Computed values

cubic BaO3Sn (#221), +1.2% equibiaxial strain in (110); PET-OMAD-S (machine-learned potential); lowest optical phonon at the zone centre (negative if imaginary) 99.85 cm⁻¹
NiAgAl2 (R3m), +3% biaxial strain in the (0001) plane; PW91; density of states within about 0.2 eV of the Fermi level 0.535 states/eV per atom; mean Fermi velocity 5.320 10⁵ m/s; mean in-plane stress, positive in tension 4.594 GPa
cadmium tin oxide (CdSnO2) (#129); GLLB-SC; hole mass (harmonic mean over directions) 0.875 m_e
AlB2-type ScB2 (P6/mmm), -1% uniaxial strain along [1-100]; PBE; lowest optical phonon at the zone centre (negative if imaginary) 413.9 cm⁻¹
lutetium gallium aluminum oxide (LuGa2AlO6) (#146); HSE06@PBE; calculated band gap 5.51 eV
sodium iodide (NaI) (#225), -0.5% equibiaxial strain in (111); PET-OMAD-S+D3(BJ) (machine-learned potential); volume 30.4 Å³ per atom [experiment: unstrained NaI (Fm-3m): volume = 33.90 Å³/atom (diffraction)]
ordered Al2Hf0.5Ti0.5O5 (#38); HSE03; calculated band gap 4.51 eV
ruthenium iron silicide (RuFeSi4) (#123); PET-OMat-S (machine-learned potential); formation energy -0.28 eV per atom
Li2VAlO4 (P2/m); PBEsol; largest spin moment on one atom 1.791 μB
In2Ga2AsSb3 (Pmm2); PET-OMat-S (machine-learned potential); lowest optical phonon at the zone centre (negative if imaginary) 36.90 cm⁻¹
NbOS (#31); PBEsol; calculated band gap 0.00 eV
ordered Al0.25Ga0.75Sb (#215), +1.2% uniaxial strain parallel to [111]; PET-MAD-S 1.6+D3(BJ) (machine-learned potential); energy relative to the unstrained cell 1.229 meV/atom; uniaxial stress, positive in tension 1.102 GPa
titanium oxide (Ti4O5) (#87), P = 6 GPa; PW91; density of states within about 0.2 eV of the Fermi level 0.427 states/eV per atom
TiNbN2 (P4/mmm), +1.6% uniaxial strain along [001]; PBE; calculated band gap 0.00 eV
ordered Mg0.5Zn0.5Au3 (#123); LDA; density of states within about 0.2 eV of the Fermi level 0.324 states/eV per atom
ordered Sn0.5Ge0.5O2 (#18); HSE06@PBE; calculated smallest direct gap 2.650 eV
cubic Br6Cs2Sn; PBEsol; calculated smallest direct gap 1.263 eV
GdScO3 (Pnma), -3% uniaxial strain along [100]; PET-OMat-S (machine-learned potential); volume 12.7 Å³ per atom [experiment: unstrained GdScO3 (Pnma): volume = 12.47 Å³/atom (diffraction)]
O4SiTi (#5); r²SCAN; calculated band gap 4.22 eV
S4Se3Zn7 (#160), R3m ordered phase, 29% dissimilar pairs; PBE; volume 21.6 Å³ per atom
HfCrAlC (P63mc); PET-OMat-S (machine-learned potential); lowest optical phonon at the zone centre (negative if imaginary) 66.72 cm⁻¹
strontium lead titanium oxide (SrPbTi2O6) (#99); HSE03; calculated band gap 2.64 eV [experiment: Pb0.5Sr0.5TiO3 (alloy): optical gap = 3.55 eV (film)]
hafnium molybdenum titanium oxide (Hf2MoTiO8) (#115); PET-OMat-S (machine-learned potential) (remark: without LO-TO splitting); highest zone-center phonon frequency 665 cm⁻¹
hafnium chloride (HfCl4) (#13); LDA; mean electron effective mass 1.80 electron masses